DFT results

At the r²SCAN+SOC level, aluminum-site germanium in tetragonal ordered Mg<sub>3</sub>Ga<sub>0.5</sub>Al<sub>0.5</sub> (space group P4/mmm, no. 123) (on 1 of 4 sublattice sites) shows a density of states within about 0.4 eV of the Fermi level of 0.378 states/eV per atom.
At the PBEsol+DMFT level, the (0001) surface of hexagonal Fe<sub>3</sub>Pt (space group P6<sub>3</sub>/mmc, no. 194) (d<sub>slab</sub> = 6.4 Å) shows a largest lasting moment of a d shell in the paramagnet of 2.539 μB and a largest instantaneous moment of a d shell of 2.781 μB.
According to r2SCAN, a neutral magnesium-on-copper antisite (next to 4 Cu, 4 Mg and 4 Pd) in orthorhombic Mg<sub>2</sub>Pd<sub>3</sub>Cu<sub>3</sub> (space group Pmmm, no. 47) (32-atom supercell) has a mean outward shift of the defect site's first shell of neighbours of 0.066 Å and a largest shift of a host atom of 0.153 Å.
According to PET-MAD-S 1.6 (machine-learned potential), tetragonal LaNiCuSi<sub>2</sub> (space group I-4m2, no. 119) has a volume of 16 Å³/atom.
At the PBEsol level, HfVGa (space group P4/nmm) shows a lowest optical phonon at the zone centre (negative if imaginary) of 92.95 cm⁻¹.
At the HSE06 level, carbon-site oxygen (next to 6 Zr) in trigonal Hf<sub>3</sub>Zr<sub>3</sub>C<sub>2</sub>N<sub>4</sub> (space group P3m1, no. 156) (on 1 of 6 sublattice sites) shows a substitution energy of -3.2 eV.
At the TM level, a neutral platinum vacancy defect (next to 8 Pt and 4 Rh) in monoclinic Rh<sub>3</sub>Pt<sub>5</sub> (space group C2, no. 5) (32-atom supercell) shows a density of states within about 0.4 eV of the Fermi level of 1.554 states/eV per atom.
According to OFR2, antimony-site silicon (site 2 of 2) in monoclinic Ga<sub>2</sub>Al<sub>2</sub>As<sub>3</sub>Sb (space group Cm, no. 8) (on 1 of 6 sublattice sites) (remark: doubtful: it includes the strain energy of another functional's geometry) has a substitution energy of 0.5 eV.
According to r2SCAN, a sheet of SrPb2O2Cl2 (space group C2/m) (3 layers) has an electron affinity of 3.2 eV.
According to r2SCAN, a neutral zirconium vacancy defect (site 3 of 3) in monoclinic Zr<sub>5</sub>TiN<sub>6</sub> (space group C2/m, no. 12) (36-atom supercell) has a density of states within about 0.4 eV of the Fermi level of 0.310 states/eV per atom.
At the PBEsol level, indium-site magnesium (site 3 of 4) in tetragonal In<sub>3</sub>AsSb<sub>2</sub> (space group P-4m2, no. 115) (on 1 of 12 sublattice sites) shows a substitution energy of 0.0 eV.
According to MACE-MPA-0 (machine-learned potential), TiNbRh6In4 (space group I4/mmm) (remark: doubtful: it relaxed to a cell whose proportions differ from the given one's by over 8%) has a transverse speed of sound in a polycrystal of 1.689 km/s and an elastic Debye temperature of 223.2 K.
At the LDA level, the (10-11) surface of trigonal CaZn<sub>2</sub>Sb<sub>2</sub> (space group P-3m1, no. 164) (d<sub>slab</sub> = 10.2 Å) shows an ionization potential of 4.2 eV.
At the HISS+SOC level, Li2TeCl6 (space group P-31m) shows a calculated smallest direct gap of 3.543 eV and a hole mass (harmonic mean over directions) of 1.917 m_e.
According to BEEF-vdW, the (11-20) surface of rhombohedral PtAgCu<sub>2</sub> (space group R-3m, no. 166) (d<sub>slab</sub> = 6.8 Å) (remark: doubtful) has a density of states within about 0.2 eV of the Fermi level of 0.443 states/eV per atom.
According to r2SCAN, the (11-20) surface of trigonal IrCo<sub>3</sub>Ni<sub>2</sub> (space group P3m1, no. 156) (d<sub>slab</sub> = 7.7 Å) has a density of states within about 0.2 eV of the Fermi level of 0.828 states/eV per atom, a spin polarisation near the Fermi level of -59.45 % and a largest spin moment on one atom of 2.168 μB.
According to r2SCAN, delafossite YCuO<sub>2</sub> (space group R-3m, no. 166) has a lattice constant a of 3.530 Å and a lattice constant c of 17.06 Å. In experiments on it, a = 3.53, c = 17.13 Å (3-layer polytype, powder).
According to HSE06, tetragonal Sc<sub>4</sub>SiSe<sub>3</sub> (space group I4/mmm, no. 139) has a density of states within about 0.2 eV of the Fermi level of 0.325 states/eV per atom.
At the r2SCAN level, germanium-site indium in C38-type MnAlGe (on 1 of 8 sublattice sites) shows a density of states within about 0.4 eV of the Fermi level of 0.369 states/eV per atom, a spin polarisation near the Fermi level of 17.62 %, a net spin moment of the cell of 18.31 μB and a largest spin moment on one atom of 2.614 μB.
According to LDA, the (1 0 0) surface of orthorhombic RbAgO<sub>2</sub> (space group Cmcm, no. 63) (d<sub>slab</sub> = 7.0 Å) has an ionization potential of 4.2 eV.
According to r2SCAN, antimony-site vanadium (3-fold site) in stibnite Sb<sub>2</sub>S<sub>3</sub> (space group Pnma, no. 62) (on 1 of 16 sublattice sites) has a calculated widest gap near the Fermi level of 0.566 eV and a calculated gap between filled and empty levels of 0.566 eV. Experimentally, undoped Sb2S3 (orthorhombic stibnite, Pnma) has a band gap of 1.7 eV (single crystal, optical absorption).
According to HSE06, a neutral lead-on-calcium antisite in a sheet of Ca<sub>2</sub>PbBr<sub>6</sub> (27-atom supercell) has a calculated widest gap near the Fermi level of 4.354 eV and a calculated gap between filled and empty levels of 4.354 eV.
At the BEEF-vdW level, zinc-site cobalt in hexagonal Hf<sub>4</sub>ZnN<sub>3</sub> (space group P6<sub>3</sub>/mmc, no. 194) (on 1 of 6 sublattice sites) (remark: doubtful: it includes the strain energy of another functional's geometry) shows a substitution energy of 0.7 eV.
At the HSE06 level, a neutral tin vacancy defect (site 1 of 3) in monoclinic Sn<sub>5</sub>HgSe<sub>6</sub> (space group C2/m, no. 12) (36-atom supercell) shows a density of states within about 0.4 eV of the Fermi level of 0.268 states/eV per atom.